Simulation summary

We ran PBEsol on AlBN2 (Cm, monoclinic) ((100) biaxial strain, ε = -1.6%) and found that its volume is 8.8 Å³/atom. As measured, InS (Pnnm) has a volume of 23.29 Å³/atom (diffraction). When the indium sulfide InS (P63/mmc, hexagonal) is calculated with PET-MAD-S 1.6+D3(BJ) (machine-learned potential), the volume is 26.3 Å³/atom. We ran revTPSS on the hafnium tin oxide HfSn3O6 (P4/mmm, tetragonal) and found that its volume is 13.7 Å³/atom. We ran r2SCAN on GaAl2As3 (P3m1) (-2% biaxial strain in the (11-20) plane) and found that its volume is 22.2 Å³/atom. When MnNbAs2 (P-3m1) (+2% biaxial strain in the (0001) plane) is calculated with PBEsol, the volume is 16.1 Å³/atom. We ran PBEsol on IrPtNi2Si4 (Pm) and found that its volume is 13.2 Å³/atom. Measurements on unstrained TiN (Fm-3m) find a volume of 9.49 Å³/atom (diffraction). We ran LDA on rocksalt TiN ((001) biaxial strain, ε = -0.75%) and found that its volume is 9.0 Å³/atom. When TiSi2O6 (C2, monoclinic) ((001) biaxial strain, ε = -0.75%) is calculated with r2SCAN+D3(BJ), the volume is 13.6 Å³/atom. When unstrained Sb2O3 (Pccn) is measured, the volume is 16.56 Å³/atom (diffraction). When orthorhombic Sb2O3 (Pccn, orthorhombic) ((001) biaxial strain, ε = +3%) is calculated with MACE-MPA-0 (machine-learned potential), the volume is 20.0 Å³/atom. We ran PBE+U on the zinc vanadium fluoride ZnVF5 (C2/c, monoclinic) and found that its volume is 13.3 Å³/atom. We ran PET-OMat-S+D3(BJ) (machine-learned potential) on TiGeSiN4 (Cm, monoclinic) and found that its volume is 9.8 Å³/atom. We ran r2SCAN on Si2GeSn (P3m1, trigonal) ((0001) biaxial strain, ε = -4.5%) and found that its volume is 22.5 Å³/atom. When Mo4Se3Te5 (Pm) (at 4 GPa) is calculated with rev-vdW-DF2, the volume is 22.1 Å³/atom. In experiments on unstrained HfO2 (Pbca), the volume is 11.04 Å³/atom (diffraction). When OI-HfO2 ((001) biaxial strain, ε = -0.8%) is calculated with PBEsol, the volume is 11.2 Å³/atom. We ran PBE on the gallium aluminum nitride Ga5AlN6 (Cm, monoclinic) (-3.6% [010] uniaxial strain) and found that its volume is 11.3 Å³/atom. We ran GFN1-xTB (tight binding) on the indium aluminum phosphide In3AlP4 (P-4m2, tetragonal) and found that its volume is 25.1 Å³/atom. When Si8C5Ge3 (Pm) (at 10 GPa) is calculated with LDA, the volume is 12.2 Å³/atom. When the lutetium niobium oxide LuNbO4 (P-4m2, tetragonal) is calculated with revTPSS, the volume is 10.9 Å³/atom. We ran LDA on the scandium indium aluminum nitride ScInAlN3 (P3m1, trigonal) ((10-10) biaxial strain, ε = -2.25%) and found that its volume is 10.2 Å³/atom. When beta-ZrNI ((0001) biaxial strain, ε = -0.5%) is calculated with rev-vdW-DF2, the volume is 21.2 Å³/atom. Experimentally, unstrained RbAu3Se2 (P-3m1) has a volume of 28.17 Å³/atom (diffraction). When the rubidium gold selenide RbAu3Se2 (P-3m1, trigonal) ((0001) biaxial strain, ε = +3.6%) is calculated with revPBE, the volume is 34.2 Å³/atom. We ran PBEsol on Li4MgGeO4 (C2/m, monoclinic) (at a pressure of 7.5 GPa) and found that its volume is 8.6 Å³/atom. We ran PBE on Li2CuMn3O8 (R-3m) (remark: doubtful) and found that its volume is 10.0 Å³/atom. We ran PBEsol on intermetallic FeCoNi2 (Pmma, orthorhombic) and found that its volume is 10.5 Å³/atom.